According to LAK, Sc4YN5 (I4/mmm) (-1% uniaxial strain along [001]) has a theoretical energy band gap of 0.49 eV. At the PBE+D3(BJ) level, Pt3 Se5 Te1 (Cm, No. 8) (under biaxial strain of +1.6% in the (010) plane) shows a first-shell Te bond distance (max.) of 2.670 Å and a lattice strain Δd/d0 of the (010) planes of -0.882 %. At the GGA-PBEsol level, MoVP2I2 (P-6m2) (at 1 GPa) (remark: doubtful) shows a net magnetic moment μ of 0.03 Bohr magnetons per atom. At the LDA (VWN) level, S1 Se1 Zn2 (P3m1, No. 156) (under biaxial strain of +1% in the (0001) plane) shows a theoretical min. direct gap of 1.140 eV. At the GGA-PBE level, Nb1 Ru1 (P4/mmm, No. 123) (+1.2% shear deformation between [110] and [001]) shows an average nearest-neighbor distance of 2.736 Å, a distance from ruthenium to the closest atom in its first coordination shell of 2.736 Å and a first-shell Ru bond distance (max.) of 3.413 Å. According to GGA-PBEsol, As2 In8 P3 Sb3 (Pm, No. 6) (under biaxial strain of -3% in the (100) plane) has a first-shell In bond distance (max.) of 2.775 Å and a lattice strain Δd/d0 of the (100) planes of 1.969 %. According to GGA-PBEsol, Cd3 S3 Se1 Zn1 (R3m, No. 160) has an elastic stiffness coefficient c13 of 44.04 GPa, an elastic stiffness coefficient c33 of 101.6 GPa and an elastic stiffness coefficient c44 of 17.31 GPa. At the GGA-PBE level, In2 Na2 S3 (C2/m, No. 12) (under biaxial strain of +1.6% in the (010) plane) shows an a of 7.052 Å, a cell length b of 11.91 Å, a c-axis length of 9.002 Å, a crystallographic density Dx of 3.378 g/cm³, an average nearest-neighbor distance of 2.695 Å and a distance from indium to the closest atom in its first coordination shell of 2.541 Å. According to PBE+D3, MgGeN2 (P3m1) (-1.6% uniaxial strain along [0001]) has a mean atomic volume of 12.0 Å3/atom. According to PET-MAD-S 1.6 (machine-learned potential), InN (F-43m) has a HV (empirical estimate) of 8.002 GPa, a longitudinal sound velocity vl (polycrystalline) of 5.521 km s⁻¹, a transverse wave speed cT in a polycrystalline solid of 2.779 km s⁻¹ and a ΘD (elastic) of 371.4 K. As measured, InN (P63mc) has a Vickers hardness of 11.2 GPa. As measured, InN (wurtzite, P63mc) has a Debye temperature of 660 K (calorimetric, calorimetry). According to GGA-PBEsol, Al4 La3 O12 Y1 (Im-3m, No. 229) has a mean atomic volume of 10.5 Å3/atom. According to MACE-MPA-0 (machine-learned potential), Al2 Ga1 In1 O6 (R3, No. 146) has an elastic stiffness coefficient c44 of 85.74 GPa, a ν (Hill average) of 0.291, a longitudinal sound velocity vl (polycrystalline) of 7.628 km s⁻¹, a transverse wave speed cT in a polycrystalline solid of 4.140 km s⁻¹ and a ΘD (elastic) of 637.3 K. According to HSE06@PBE, an isolated sheet of Ge1 Sb2 Te4 has an electron affinity of 3.97 eV. At the SevenNet-l3i5 (machine-learned potential) level, Lu4 O12 Ti3 (R-3, No. 148) shows a B0 of 159 GPa. At the SevenNet-0 (machine-learned potential) level, Se2 Th1 (Pnma, No. 62) shows a lowest zone-center optical phonon frequency (negative if imaginary) of 34.62 cm^-1. At the PBE+U level, La1 Mn1 O7 Si2 (Cmme, No. 67) shows a maximum spin magnetic moment on a single atom of 3.860 μB. At the HSE06@PBE level, Al1 Ga1 Se3 (Pmn2_1, No. 31) shows a theoretical min. direct gap of 1.491 eV. According to DFT-LDA, Al3 C4 Hf1 Zr1 (P-6m2, No. 187) has a theoretical energy band gap of 0.00 eV. At the GGA-PBEsol level, C4 Nb1 W1 Zr2 (C2/m, No. 12) (-1.2% strain applied along the [100] axis) shows a mean atomic volume of 11.5 Å3/atom. According to SevenNet-0 (machine-learned potential), SnGeSi6 (P-42m) (remark: without LO-TO splitting) has a highest phonon wavenumber at q = 0 (without LO–TO splitting) of 400 cm^-1. At the PET-MAD-S 1.6 (machine-learned potential) level, Be1 Cd2 (Amm2, No. 38) shows a mean atomic volume of 19.0 Å3/atom. According to PBE+D3(BJ), 2H-WSe2 (P63/mmc) (+2% biaxial strain in the (0001) plane) (remark: without LO-TO splitting) has a highest phonon wavenumber at q = 0 (without LO–TO splitting) of 301 cm^-1. As measured, unstrained WSe2 (P63/mmc) has a highest zone-centre phonon of 310 cm⁻¹ (resonant Raman scattering). At the GGA-PBE level, ZrTaSi4 (F222) (+3% uniaxial strain along [001], other dimensions held) shows an electronic DOS in a window of about ±0.2 eV centered on the Fermi energy of 0.253 states/eV per atom, an elastic strain energy of 15.55 meV per atom and a uniaxial stress (+ tensile, − compressive) of 10.12 GPa. At the SevenNet-0 (machine-learned potential) level, Ba2 O6 Sn1 Ta1 (P4/mmm, No. 123) shows a mean atomic volume of 14.7 Å3/atom.